Relaxed structures from a DFT study of Nb on Dy's site in Dy2O3 (Ia-3)

They can include metastable forms and reference structures, such as a clean host or a free molecule. Learned potentials proposed many of the starting structures, and made any amorphous part.

A periodic cell (Dy31NbO48, charge -2, net moment 4 μB), relaxed in HSE06:
80
Lattice="0 0 -10.5989 0 10.5989 0 10.5989 0 0" pbc="T T T"
Dy 7.962 2.276 -10.594
Nb 0.087 0.066 -10.488
O 3.829 1.379 -9.581
O 6.793 3.927 -9.553
O 1.491 6.654 -9.582
O 9.139 9.239 -9.561
O 9.505 1.521 -9.218
O 1.038 3.828 -9.23
O 6.349 6.802 -9.236
O 4.262 9.113 -9.246
O 6.656 1.028 -9.109
O 3.927 4.253 -9.1
O 9.219 6.335 -9.107
O 1.394 9.467 -9.061
Dy 5.306 2.644 -8.292
Dy 10.589 7.968 -8.3
Dy 2.934 0.03 -7.997
Dy 2.307 5.308 -7.964
Dy 8.313 10.59 -7.989
Dy 7.617 5.274 -7.941
Dy 0.021 2.606 -7.65
Dy 5.289 7.957 -7.627
O 9.249 4.243 -6.799
O 3.934 6.343 -6.8
O 6.66 9.547 -6.82
O 1.36 1.041 -6.75
O 4.237 1.5 -6.69
O 6.354 3.782 -6.657
O 1.06 6.812 -6.683
O 9.543 9.109 -6.657
O 9.09 1.377 -6.417
O 1.518 3.937 -6.359
O 6.797 6.663 -6.355
O 3.77 9.231 -6.383
Dy 2.648 2.306 -5.301
Dy 0.008 5.312 -5.313
Dy 5.314 5.286 -5.304
Dy 2.639 7.631 -5.303
Dy 7.947 8.288 -5.307
Dy 5.274 10.591 -5.318
Dy 10.514 0.079 -5.216
Dy 8.031 2.936 -5.222
O 6.695 1.38 -4.313
O 3.803 3.937 -4.257
O 9.1 6.675 -4.268
O 1.473 9.237 -4.244
O 1.106 1.516 -3.922
O 9.614 3.899 -3.915
O 4.26 6.807 -3.937
O 6.344 9.116 -3.944
O 3.918 1.03 -3.804
O 6.68 4.252 -3.788
O 1.38 6.363 -3.802
O 9.21 9.473 -3.788
Dy 5.286 2.64 -3.004
Dy 0.005 7.966 -2.96
Dy 7.686 0.083 -2.7
Dy 8.305 5.303 -2.654
Dy 2.287 -0.001 -2.628
Dy 2.975 5.291 -2.642
Dy 10.505 2.538 -2.327
Dy 5.317 7.968 -2.316
O 1.35 4.25 -1.512
O 6.671 6.353 -1.5
O 3.932 9.55 -1.511
O 6.349 1.506 -1.397
O 4.236 3.792 -1.367
O 9.551 6.786 -1.37
O 9.257 0.95 -1.339
O 1.032 9.126 -1.338
O 1.49 1.373 -1.097
O 6.811 9.24 -1.061
O 9.074 3.909 -1.05
O 3.8 6.672 -1.049
Dy 2.59 2.949 -0.006
Dy 5.296 5.294 -0.007
Dy 10.59 5.278 -0.017
Dy 7.972 7.644 -0.008
Dy 2.617 8.31 -0.006
Dy 5.311 10.597 -0.027

A periodic cell (Dy31NbO48, charge +2), relaxed in DD-RSH-CAM:
80
Lattice="0 0 -10.5989 0 10.5989 0 10.5989 0 0" pbc="T T T"
Dy 7.955 2.279 -10.577
Dy 2.656 2.997 -10.551
O 9.269 9.347 -9.79
O 3.833 1.381 -9.562
O 6.825 3.915 -9.564
O 1.494 6.726 -9.562
O 9.79 1.325 -9.35
O 1.251 9.79 -9.272
O 1.038 3.833 -9.221
O 6.353 6.816 -9.246
O 4.175 9.104 -9.238
O 6.725 1.039 -9.108
O 3.923 4.249 -9.101
O 9.233 6.421 -9.107
Dy 5.321 2.66 -8.286
Dy 0.022 7.957 -8.325
Dy 7.615 5.319 -7.951
Dy 8.317 10.574 -7.959
Dy 2.996 0.05 -7.945
Dy 2.313 5.321 -7.941
Dy 0.048 2.657 -7.604
Dy 5.278 7.948 -7.62
O 1.379 1.04 -6.767
O 9.241 4.245 -6.818
O 3.917 6.357 -6.787
O 6.682 9.561 -6.829
O 4.248 1.5 -6.677
O 6.356 3.815 -6.683
O 1.037 6.826 -6.687
O 9.559 9.105 -6.729
O 9.104 1.363 -6.426
O 1.499 3.923 -6.352
O 6.782 6.68 -6.36
O 3.781 9.242 -6.356
Dy 5.298 0 -5.302
Dy 10.597 0 -5.301
Dy 2.66 2.315 -5.279
Dy 7.947 2.981 -5.322
Dy 5.298 5.299 -5.302
Dy 10.598 5.3 -5.302
Dy 2.65 7.616 -5.281
Dy 7.938 8.284 -5.325
O 9.097 6.675 -4.252
O 6.815 1.355 -4.247
O 3.814 3.919 -4.243
O 1.493 9.234 -4.181
O 1.039 1.494 -3.875
O 9.56 3.772 -3.918
O 4.241 6.783 -3.921
O 6.348 9.098 -3.926
O 3.913 1.037 -3.774
O 6.68 4.241 -3.818
O 1.354 6.354 -3.785
O 9.217 9.558 -3.837
Dy 5.318 2.65 -2.986
Dy 10.548 7.943 -2.997
Dy 2.98 5.28 -2.653
Dy 8.283 5.276 -2.663
Dy 7.603 10.548 -2.659
Dy 2.275 0.021 -2.644
Dy 10.573 2.642 -2.283
Dy 5.275 7.938 -2.317
O 1.362 4.176 -1.497
O 6.674 6.35 -1.503
O 3.872 9.56 -1.496
O 6.421 1.494 -1.367
O 4.244 3.782 -1.359
O 9.557 6.764 -1.383
O 9.345 0.809 -1.329
O 0.81 9.27 -1.256
O 9.104 3.872 -1.041
O 3.771 6.684 -1.04
O 6.763 9.218 -1.043
O 1.325 1.253 -0.81
Dy 7.943 7.604 -0.052
Nb 0 0 -0.003
Dy -0.001 5.3 -0.002
Dy 5.298 5.299 -0.003
Dy 2.638 8.321 -0.028
Dy 5.298 10.598 -0.002

A periodic cell (Dy31NbO48, charge +1, net moment 1 μB), relaxed in DD-RSH-CAM with forces of up to 0.10 eV/Å left:
80
Lattice="0 0 -10.5989 0 10.5989 0 10.5989 0 0" pbc="T T T"
Dy 7.96 2.284 -10.581
Dy 2.632 2.98 -10.57
O 9.229 9.322 -9.688
O 3.819 1.377 -9.565
O 6.811 3.924 -9.557
O 1.494 6.707 -9.561
O 9.683 1.368 -9.321
O 1.033 3.826 -9.228
O 6.353 6.819 -9.242
O 4.195 9.108 -9.235
O 1.274 9.693 -9.239
O 6.698 1.044 -9.104
O 3.916 4.25 -9.108
O 9.228 6.401 -9.108
Dy 5.306 2.658 -8.29
Dy 0.015 7.967 -8.321
Dy 2.973 0.036 -7.965
Dy 7.611 5.317 -7.952
Dy 8.313 10.581 -7.967
Dy 2.306 5.313 -7.947
Dy 0.028 2.64 -7.626
Dy 5.28 7.953 -7.618
O 1.369 1.04 -6.779
O 9.235 4.245 -6.819
O 3.917 6.355 -6.793
O 6.673 9.557 -6.818
O 4.242 1.497 -6.682
O 6.347 3.813 -6.68
O 1.041 6.819 -6.681
O 9.555 9.105 -6.705
O 9.101 1.37 -6.401
O 1.489 3.924 -6.355
O 6.785 6.68 -6.354
O 3.778 9.243 -6.36
Dy 5.295 0.003 -5.302
Dy 10.594 0.004 -5.302
Dy 2.651 2.314 -5.292
Dy 7.945 2.987 -5.317
Dy 5.294 5.302 -5.303
Dy 10.594 5.303 -5.303
Dy 2.646 7.618 -5.287
Dy 7.939 8.291 -5.314
O 6.812 1.362 -4.245
O 3.805 3.925 -4.25
O 9.101 6.682 -4.249
O 1.489 9.235 -4.204
O 1.037 1.502 -3.899
O 9.55 3.787 -3.925
O 4.244 6.793 -3.924
O 6.349 9.108 -3.923
O 3.917 1.048 -3.786
O 6.673 4.251 -3.813
O 1.355 6.36 -3.786
O 9.221 9.564 -3.825
Dy 5.311 2.653 -2.987
Dy 10.564 7.965 -2.978
Dy 2.98 5.289 -2.652
Dy 8.284 5.292 -2.658
Dy 2.277 0.022 -2.638
Dy 7.619 10.57 -2.64
Dy 10.574 2.638 -2.284
Dy 5.284 7.947 -2.314
O 1.363 4.204 -1.498
O 6.674 6.356 -1.497
O 3.893 9.562 -1.501
O 9.315 0.914 -1.366
O 6.394 1.497 -1.369
O 4.237 3.786 -1.363
O 9.557 6.78 -1.376
O 0.908 9.238 -1.283
O 9.097 3.9 -1.043
O 3.779 6.681 -1.047
O 6.772 9.228 -1.041
O 1.361 1.284 -0.915
Dy 5.295 0.003 -0.003
Nb 10.595 0.004 -0.003
Dy 5.295 5.303 -0.003
Dy 10.595 5.303 -0.003
Dy 7.958 7.627 -0.034
Dy 2.63 8.321 -0.025

A periodic cell (Dy31NbO48, net moment 2 μB), relaxed in DD-RSH-CAM with forces of up to 0.13 eV/Å left:
80
Lattice="0 0 -10.5989 0 10.5989 0 10.5989 0 0" pbc="T T T"
Dy 7.965 2.29 -10.584
Dy 2.627 2.97 -10.582
O 3.816 1.375 -9.559
O 6.804 3.929 -9.551
O 1.498 6.685 -9.56
O 9.17 9.293 -9.635
O 9.582 1.45 -9.264
O 1.04 3.819 -9.226
O 6.354 6.813 -9.239
O 4.225 9.107 -9.232
O 1.328 9.631 -9.201
O 6.678 1.042 -9.101
O 3.921 4.249 -9.105
O 9.232 6.38 -9.107
Dy 5.304 2.653 -8.29
Dy 0.016 7.98 -8.33
Dy 2.97 0.019 -7.971
Dy 7.614 5.311 -7.955
Dy 8.32 10.595 -7.975
Dy 2.306 5.305 -7.95
Dy 0.008 2.628 -7.634
Dy 5.29 7.955 -7.617
O 1.371 1.042 -6.784
O 9.232 4.246 -6.811
O 3.924 6.349 -6.797
O 6.674 9.555 -6.811
O 4.246 1.497 -6.676
O 6.351 3.807 -6.675
O 1.042 6.811 -6.683
O 9.562 9.102 -6.696
O 9.104 1.37 -6.364
O 1.495 3.923 -6.35
O 6.791 6.675 -6.352
O 3.787 9.235 -6.359
Dy 10.596 0.001 -5.301
Dy 2.647 2.304 -5.292
Dy 7.953 2.985 -5.306
Dy 5.297 5.298 -5.303
Dy 10.597 5.3 -5.303
Dy 2.644 7.613 -5.294
Dy 7.95 8.294 -5.314
Dy 5.297 10.598 -5.301
O 3.804 3.923 -4.25
O 9.1 6.675 -4.252
O 6.809 1.363 -4.247
O 1.491 9.229 -4.242
O 1.037 1.497 -3.907
O 9.556 3.788 -3.922
O 4.248 6.79 -3.929
O 6.352 9.1 -3.927
O 3.922 1.044 -3.791
O 6.672 4.251 -3.809
O 1.363 6.35 -3.794
O 9.225 9.555 -3.818
Dy 5.309 2.644 -2.987
Dy 10.591 7.969 -2.97
Dy 8.29 5.29 -2.653
Dy 2.276 0 -2.629
Dy 2.982 5.29 -2.648
Dy 7.628 10.583 -2.634
Dy 10.577 2.618 -2.275
Dy 5.29 7.947 -2.313
O 1.365 4.216 -1.498
O 6.675 6.351 -1.5
O 3.92 9.559 -1.502
O 9.268 0.968 -1.402
O 6.369 1.49 -1.371
O 4.241 3.784 -1.366
O 9.555 6.78 -1.378
O 1.015 9.148 -1.341
O 3.794 6.669 -1.051
O 1.426 1.305 -0.969
O 9.1 3.914 -1.042
O 6.782 9.223 -1.047
Nb 0 0 -0.002
Dy 0 5.3 -0.004
Dy 5.299 5.298 -0.003
Dy 7.969 7.629 -0.02
Dy 2.631 8.307 -0.023
Dy 5.299 10.598 -0.001

A periodic cell (Dy31NbO48, charge -1, net moment 3 μB), relaxed in DD-RSH-CAM:
80
Lattice="0 0 -10.5989 0 10.5989 0 10.5989 0 0" pbc="T T T"
Dy 2.624 2.962 -10.595
O 3.814 1.374 -9.554
O 6.797 3.924 -9.558
O 1.495 6.667 -9.561
O 9.096 9.223 -9.532
O 9.53 1.499 -9.227
O 1.046 3.815 -9.226
O 6.352 6.803 -9.234
O 4.255 9.111 -9.228
O 6.666 1.041 -9.105
O 3.927 4.253 -9.101
O 9.225 6.343 -9.113
O 1.372 9.531 -9.102
Dy 5.301 2.647 -8.296
Dy -0.001 7.98 -8.316
Dy 2.96 0.004 -7.977
Dy 2.305 5.303 -7.955
Dy 7.612 5.298 -7.962
Dy 8.312 10.597 -7.983
Dy 0.004 2.625 -7.639
Dy 5.3 7.958 -7.617
O 1.373 1.047 -6.787
O 9.23 4.246 -6.805
O 3.929 6.35 -6.799
O 6.673 9.555 -6.799
O 4.251 1.499 -6.673
O 6.349 3.801 -6.672
O 1.042 6.797 -6.677
O 9.557 9.103 -6.669
O 6.796 6.669 -6.352
O 3.795 9.231 -6.355
O 9.109 1.373 -6.346
O 1.498 3.928 -6.349
Dy 5.298 0 -5.302
Dy 10.598 -0.001 -5.301
Dy 2.645 2.306 -5.299
Dy 7.958 2.985 -5.3
Dy 5.298 5.299 -5.302
Dy 10.598 5.299 -5.302
Dy 2.638 7.613 -5.304
Dy 7.952 8.293 -5.305
O 3.801 3.929 -4.252
O 9.098 6.67 -4.255
O 1.488 9.226 -4.257
O 6.801 1.367 -4.249
O 1.04 1.496 -3.935
O 9.555 3.801 -3.927
O 4.247 6.797 -3.932
O 6.345 9.099 -3.93
O 3.923 1.043 -3.804
O 6.668 4.248 -3.805
O 1.366 6.352 -3.799
O 9.223 9.552 -3.817
Dy 5.296 2.64 -2.987
Dy 10.592 7.974 -2.965
Dy 2.283 0.002 -2.62
Dy 2.984 5.3 -2.643
Dy 8.292 5.295 -2.649
Dy 7.636 10.594 -2.627
Dy -0.001 2.618 -2.288
Dy 5.295 7.951 -2.307
O 9.223 1.07 -1.504
O 1.372 4.255 -1.49
O 6.67 6.345 -1.503
O 3.931 9.558 -1.499
O 6.341 1.488 -1.376
O 4.245 3.796 -1.369
O 9.55 6.783 -1.378
O 1.069 9.097 -1.378
O 1.498 1.374 -1.069
O 9.102 3.932 -1.043
O 3.8 6.674 -1.046
O 6.782 9.224 -1.05
Dy 5.298 0 -0.002
Dy 7.979 2.284 -0.002
Dy -0.001 5.299 -0.002
Dy 5.298 5.299 -0.002
Dy 7.972 7.637 -0.009
Dy 2.618 8.313 -0.002
Nb 10.595 10.596 -0.005

A periodic cell (Dy31NbO48, charge -2, net moment 4 μB), relaxed in DD-RSH-CAM with forces of up to 0.11 eV/Å left:
80
Lattice="0 0 -10.5989 0 10.5989 0 10.5989 0 0" pbc="T T T"
Dy 7.966 2.275 -10.592
Nb 0.074 0.056 -10.503
O 3.826 1.379 -9.577
O 1.49 6.655 -9.578
O 9.138 9.237 -9.552
O 6.791 3.926 -9.549
O 9.507 1.512 -9.218
O 1.042 3.827 -9.23
O 6.352 6.8 -9.235
O 4.26 9.114 -9.244
O 6.656 1.03 -9.11
O 3.926 4.251 -9.103
O 9.22 6.338 -9.108
O 1.393 9.472 -9.072
Dy 5.305 2.643 -8.291
Dy 10.592 7.972 -8.3
Dy 2.934 0.024 -7.995
Dy 2.308 5.306 -7.964
Dy 8.311 10.59 -7.988
Dy 7.619 5.275 -7.941
Dy 0.016 2.608 -7.652
Dy 5.29 7.956 -7.627
O 1.36 1.045 -6.753
O 9.247 4.242 -6.796
O 3.932 6.345 -6.798
O 6.661 9.544 -6.816
O 4.234 1.496 -6.692
O 6.354 3.786 -6.66
O 1.063 6.81 -6.685
O 9.541 9.111 -6.658
O 9.092 1.378 -6.42
O 1.514 3.935 -6.361
O 6.795 6.664 -6.357
O 3.774 9.229 -6.383
Dy 2.647 2.306 -5.302
Dy 0.007 5.313 -5.311
Dy 5.314 5.286 -5.303
Dy 2.638 7.632 -5.303
Dy 7.948 8.287 -5.306
Dy 5.275 10.592 -5.316
Dy 10.516 0.078 -5.219
Dy 8.028 2.936 -5.224
O 6.693 1.381 -4.309
O 3.806 3.936 -4.255
O 9.102 6.676 -4.265
O 1.472 9.237 -4.242
O 1.109 1.513 -3.923
O 9.61 3.902 -3.915
O 4.258 6.804 -3.936
O 6.346 9.117 -3.943
O 3.917 1.034 -3.806
O 6.681 4.25 -3.79
O 1.381 6.366 -3.804
O 9.209 9.471 -3.791
Dy 5.287 2.64 -3.002
Dy 0.004 7.968 -2.958
Dy 7.686 0.079 -2.696
Dy 8.304 5.304 -2.654
Dy 2.287 0.001 -2.626
Dy 2.975 5.292 -2.643
Dy 10.509 2.541 -2.328
Dy 5.317 7.968 -2.316
O 1.353 4.25 -1.508
O 6.673 6.355 -1.497
O 3.932 9.549 -1.507
O 6.351 1.504 -1.396
O 4.235 3.795 -1.368
O 9.55 6.783 -1.37
O 9.254 0.962 -1.342
O 1.042 9.124 -1.342
O 1.486 1.372 -1.095
O 9.077 3.91 -1.051
O 3.803 6.673 -1.052
O 6.806 9.238 -1.06
Dy 5.31 -0.001 -0.026
Dy 2.591 2.948 -0.01
Dy 5.297 5.294 -0.007
Dy 10.591 5.278 -0.016
Dy 7.975 7.646 -0.008
Dy 2.618 8.309 -0.006
